Simulation summary

MnGa2SO3 (space group P1) by HSE06 hybrid DFT (remark: not the ground state) => computed band gap 2.74 eV
CsNbCl6 (space group R-3m) by HSE06 hybrid DFT => volume 34.3 Å³/atom
Pt2Ag2Zn (space group I4/mmm) by r2SCAN meta-GGA => lowest optical phonon at the zone centre (negative if imaginary) 63.66 cm⁻¹
HgBi2F8 (space group C2/m) by HSE06 hybrid DFT (remark: without LO-TO splitting) => highest zone-center phonon 510 cm-1
TlNbO3 (space group P4mm) by evGW0+BSE => refractive index at 589 nm with excitons 2.345
ThCr2Si2-type LaNi2As2, +1.5% biaxial strain in the (001) plane by PBEsol+DMFT => computed band gap 0.00 eV
CdMg2Zn2STe4 (space group Cm) by DFT (PBEsol) => computed band gap 1.26 eV
InGa3P4 (space group P3m1), on the lattice of InGa3As4 by vdW-DF3-opt1 => computed band gap 0.15 eV
LiInO2 (space group I-42d) by r2SCAN+D3(BJ) => electron effective mass 0.34 m_e
L12 Pt3Ag (space group Pm-3m) by EAM (force field) (remark: without LO-TO splitting) => highest zone-center phonon 188 cm-1
MgHfF6 (space group C2/m), on the lattice of MgTiF6 by HSE06+BSE => binding energy of the lowest direct exciton 3.438 eV, energy of the lowest bright exciton 7.325 eV, refractive index at 589 nm with excitons 1.513
LuCoC2 (space group Amm2), +2.25% shear strain between [001] and [010] by r2SCAN meta-GGA => computed band gap 0.00 eV [measured: unstrained LuCoC2 (Amm2): band gap 0 eV (a metal, no gap)]
ScTi5Ru2Al4 (space group I4mm) by SevenNet-0 (machine-learned potential) => formation energy -0.56 eV/atom
HfSnO4 (space group Cmmm), at 5 GPa by HSE06 hybrid DFT => computed band gap 4.35 eV
β-Ag2CdI4 (space group I-42m), -1.2% biaxial strain in the (100) plane by r2SCAN meta-GGA => static dielectric constant 6.4
HgB2C8N8 (space group P-3m1) by r2SCANh => computed smallest direct gap 6.041 eV
Ti3WAl4 (space group C2) by r2SCAN meta-GGA => mean distance from the W site to its 12 nearest neighbours 2.830 Å
Zr3FeRh2 (space group P4/mmm) by optB88-vdW => density of states within about 0.2 eV of the Fermi level 0.896 states/eV per atom, spin polarisation near the Fermi level 9.83 %, largest spin moment on one atom 0.963 μB
Ga2Al3As4Sb (space group R3m) by GFN1-xTB (tight binding) => volume 23.4 Å³/atom
Pt3In4 (space group Cmmm) by DFT (PBEsol) (remark: without LO-TO splitting) => highest zone-center phonon 185 cm-1
Ga5P4Sb (space group I-4m2) by vdW-DF3-opt2 => volume 22.0 Å³/atom
Li2YRhO4 (space group P2/m) by optB88-vdW => volume 10.8 Å³/atom
Ca2Rh6GaSnGe2 (space group P-6m2) by HSE06 hybrid DFT (remark: doubtful: the cell and its end members may not have kept one structure) => energy of mixing from CaRh3GaGe and CaRh3SnGe in the P-6m2 structure 3.136 meV/atom
BaCaO2 (space group P4/mmm) by GW (G0W0@r2SCAN) => computed band gap 3.91 eV